Calculated properties

Cs2NaYbCl6 [Fm-3m], +2.4% biaxial strain in the (001) plane by TASK (remark: 4f levels left out) → calculated smallest direct gap 7.292 eV
CsHgTlCl6 [P312], +2% uniaxial strain parallel to [11-20] by MVS → calculated smallest direct gap 3.365 eV
β-lead monoxide [Pbcm], +3.6% equibiaxial strain in (100), other strain components zero by DD-RSH-CAM → calculated smallest direct gap 3.776 eV [lab value: unstrained PbO (P4/nmm): smallest direct gap = 2.84 eV (300 K, optical absorption)]
Mg3La2O6 [R3m] by r2SCAN+rVV10 → calculated smallest direct gap 1.312 eV
HgZnTe2 [P6_3mc] by HSE06 → calculated smallest direct gap 0.596 eV
V4CrSe4 [I4/m] by rMGGAC → calculated smallest direct gap 0.558 eV
Cs3RhF6 [C2/m], -2% uniaxial strain parallel to [010] by B3PW91 → calculated smallest direct gap 4.816 eV
Cs2InBiI6 [Fm-3m], -3% biaxial strain in the (111) plane by evGW0@PBEsol → calculated smallest direct gap 1.035 eV
Na6H4ClF [C2/m] by HSE06 → calculated smallest direct gap 4.981 eV
α-SnS [Pnma], +0.8% biaxial strain in the (001) plane by HSE06 → calculated smallest direct gap 1.816 eV [lab value: unstrained SnS (orthorhombic layered, Pnma): smallest direct gap = 1.33 eV (single crystal, 300 K, spectroscopic ellipsometry)]
strontium dibromide [R-3m] by r2SCAN+rVV10 → calculated smallest direct gap 4.856 eV
I2Br [C2] by GW (G0W0@HSE06) (remark: doubtful: the step to a band edge, which was taken from another method's bands, may not hold here) → calculated smallest direct gap 3.200 eV